Computed values

With HSE06, we obtain for silver niobium oxide (No. 99) an onset of strong absorption (10 per μm) of 4.188 eV, a reflectance at 589 nm of 15.41 %, a refractive index at 589 nm of 2.293, an extinction coefficient at 589 nm of 0.000, a refractive index at 193 nm of 2.358 and an extinction coefficient at 193 nm of 1.425.

With PBEsol, we obtain for Rh3V2Mg (No. 123) a bulk modulus of 181 GPa.

With PET-MAD-S 1.6 (machine-learned potential), we obtain for Al2NbTi3N2 (No. 156) a lowest optical phonon at the zone centre (negative if imaginary) of 101.0 cm⁻¹.

Calculations on Pb2BaO3 (No. 71) with PBEsol yield an electron effective mass of 0.26 electron masses.

Calculations on LaCoAs (I41md) with SCAN+rVV10 yield a density of states within about 0.2 eV of the Fermi level of 0.076 states/eV per atom, a spin polarisation near the Fermi level of 25.72 % and a largest spin moment on one atom of 1.501 μB.

With mBJ, we obtain for silver tantalate (No. 12) (-1.6% isotropic strain within the (010) plane) a calculated smallest direct gap of 2.854 eV.

Calculations on ordered HfPTe0.5Se0.5 (No. 44) with PET-OMat-S (machine-learned potential) yield a bulk modulus of 89 GPa.

With r2SCAN, we obtain for rock-salt zirconium mononitride (+6.75% shear deformation between [001] and [110]) (remark: doubtful) an energy relative to the unstrained cell of 20.10 meV/atom.

Calculations on sodium hexafluoroantimonate(V) (No. 148) with PBEsol+D3(BJ) yield an electron effective mass of 0.87 electron masses.

Calculations on ordered Zn0.25Cd0.75Se0.25Te0.75 (No. 160) with HSE06 yield a volume of 32 Å³ per atom.

With HSE06, we obtain for Ga3Cu2Ca (No. 191) a density of states within about 0.2 eV of the Fermi level of 0.225 states/eV per atom.

Calculations on BeTe (P42/mnm) (+1% uniaxial strain along [110]) with r2SCAN+D4 (remark: without LO-TO splitting) yield a highest zone-center phonon of 509 cm⁻¹. In experiments on BeTe (F-43m), the highest zone-centre phonon is 461 cm⁻¹ (film, Raman scattering).

With r2SCAN, we obtain for SnSrO2 (No. 59) (remark: doubtful) an electron effective mass of 0.67 electron masses.

Calculations on Ag2ZrSr (No. 123) with PBEsol (remark: without LO-TO splitting) yield a highest zone-center phonon of 143 cm⁻¹.

Calculations on Al5N4As (No. 119) with HSE06 yield a calculated band gap of 0.0 eV.

With r2SCAN+D4, we obtain for Na2RbH3 (No. 71) a volume of 18 Å³ per atom.

With LDA, we obtain for AlTi2NbB (No. 123) a formation energy of -0.3 eV per atom.

With HSE06, we obtain for ordered Sc0.5In0.5N (No. 141) (5 GPa) a calculated smallest direct gap of 2.996 eV.

Calculations on ScRbGeBr3Cl3 (No. 1) with PBEsol yield a mean electronic relative permittivity of 3.550 and a long-wavelength refractive index (mean over directions) of 1.884.

With HSE06, we obtain for Ni8SnGe (C2/m) (remark: doubtful) a density of states within about 0.2 eV of the Fermi level of 0.508 states/eV per atom.

With r2SCAN+SOC, we obtain for L10 FeNi (+2.4% shear deformation between [001] and [100]) a magnetic moment of 1.8 μB per atom. Experiment gives unstrained FeNi (alloy, Fm-3m) a saturation moment per atom of 1.64 μB (magnetic induction).

With PET-OMat-S (machine-learned potential), we obtain for gallium vanadate (No. 82) (remark: without LO-TO splitting) a highest zone-center phonon of 938 cm⁻¹.

Calculations on ZnPt2Au (No. 123) with PBEsol yield a lowest optical phonon at the zone centre (negative if imaginary) of 88.34 cm⁻¹.

Calculations on bixbyite gallia (1.5 GPa) with r2SCAN yield a static dielectric constant of 12. In the lab, Ga2O3 (β, monoclinic, C2/m) at ambient pressure shows a static permittivity of 10.

With PBEsol, we obtain for MgLaNO (P4/mmm) a bulk modulus of 126 GPa.

Calculations on RuNbSi (No. 187) with GW (G0W0@PBEsol) yield a calculated band gap of 0.0 eV. Experimentally, RuNbSi (TiFeSi type, oI36, Ima2) has a band gap of 0 eV (a metal, no gap).

With r2SCAN, we obtain for tantalum(V) oxide (No. 59) (+0.8% isotropic strain within the (100) plane) a lattice constant a of 3.813 Å, a lattice constant b of 13.11 Å, a lattice constant c of 3.907 Å, a density of 7.515 g/cm³, a mean distance to the nearest neighbour of 1.895 Å and a shortest distance from O to its first shell of neighbours of 1.847 Å. Measurements on unstrained Ta2O5 (phase not stated) find a density of 8.2 g/cm³ (printed as specific gravity).

With PBE0, we obtain for ordered AlP0.4As0.6 (No. 119) a calculated smallest direct gap of 2.906 eV.

Calculations on AuRb2I (No. 123) (at the lattice parameters of Rb2AuBr) with HSE06 yield a calculated smallest direct gap of 2.908 eV.

With DD-r2SCANH, we obtain for LuVO4 (I41/a) (on the lattice of ScVO4) a calculated smallest direct gap of 4.778 eV. Experiment gives LuVO4 (I41/amd) an optical gap of 3.76 eV (at an unstated temperature, by optical absorption, on a single crystal).

Calculations on Si2AsN3 (No. 4) with PBEsol yield a volume of 11 Å³ per atom.

With MS-B86bl, we obtain for LuScGe2 (Amm2) a density of states within about 0.2 eV of the Fermi level of 0.454 states/eV per atom and a mean Fermi velocity of 5.089 10⁵ m/s.